Computed values

formula & space group & case & experiment & theory & cell volume per atom [Å3/atom] \\
\hline
caesium silver antimony chloride double perovskite & Fm$\bar{3}$m, no. 225 & at 2 GPa & Cs2AgSbCl6 (Fm-3m) at ambient pressure: volume = 30.32 Å³/atom (213 K, diffraction) & GGA-PBE & 30.0 \\
strontium digallide & P6/mmm, no. 191 & - & - & GGA-PBEsol & 25.0 \\
CdSb$_{2}$O$_{6}$ & P$\bar{3}$1m, no. 162 & - & - & GGA-PBEsol & 12.9 \\
NaNCO & R3m, no. 160 & -2% biaxial strain in the (11-20) plane & unstrained NaNCO (R3m): volume = 13.93 Å³/atom (diffraction) & PET-OMat-S (machine-learned potential) & 14.5 \\